formula  symmetry  system  theory  bulk modulus [GPa]  experiment
TlSbS2  P-1, #2  -  r²SCAN  22  -
Ba2Rh9In7  P6mm, #183  spin-paired calculation  r²SCAN  99  -
NbNi6Sb  Pmm2, #25  -  r²SCAN  209  -
Ni5ZnAl2  Pmm2, #25  -  r²SCAN  187  -
IrPb2  I4/mcm, #140  -  r²SCAN  98  -
BaAlSiN3  Cc, #9  -  r²SCAN  166  -
Li2Sc2CS2  R-3m, #166  -  r²SCAN  88  -
TmIr2B2  Fddd  -  GGA-PBE  200  -
Eu3BeON2  P4/mmm  -  r²SCAN  90  -
TlHgF2  C2/m, #12  -  r²SCAN+rVV10  39  -
TaCoSi  Pnma, #62  -  GGA-PBE  234  -
RbCd2Zn2Sb3  P4mm, #99  -  r²SCAN+rVV10  29  -
SrOs2B2  I4/mmm, #139  -  r²SCAN  107  -
α-ZrSi  -  -  r²SCAN  149  -
CaReMnB6  Imm2, #44  -  GGA-PBE  215  -
Gd2IrTl2  Pn-3m, #224  -  r²SCAN  71  -
YMg2Si2  P4/mmm, #123  -  r²SCAN  74  -
KSi2As3  C2/m, #12  -  r²SCAN  29  -
BaSrAuN  Cmcm, #63  -  r²SCAN+rVV10  49  -
MgZrF6  R-3  -  r²SCAN  11  -
PbEuZr2O6  Imm2, #44  -  r²SCAN  161  -
Rh2O3(II)-type In2O3  -  -  r²SCAN+rVV10  188  In2O3 (Ia-3): bulk modulus 194 GPa (powder, XRD equation of state)
PdPtB  Fdd2, #43  -  r²SCAN  231  -
LaMn3Cr4O12  Im-3, #204  -  r²SCAN+U  218  -
Sr3SnSe4  P4/mmm, #123  -  r²SCAN+rVV10  49  -
Na3YBr6  P21/c, #14  -  r²SCAN  19  -
full-Heusler Mn2VSi  -  -  r²SCAN  255  -
UCo2BeSi  P4/nmm, #129  spin-paired calculation  r²SCAN  175  -
Cs4Au2(CN)Cl  R3m  -  r²SCAN+rVV10  18  -
MgMnAlO4  Imma  -  r²SCAN+U  176  -
TbMgZn  P-62m, #189  -  GGA-PBE  54  -
Heusler TmPd2Pb  -  -  GGA-PBE  96  -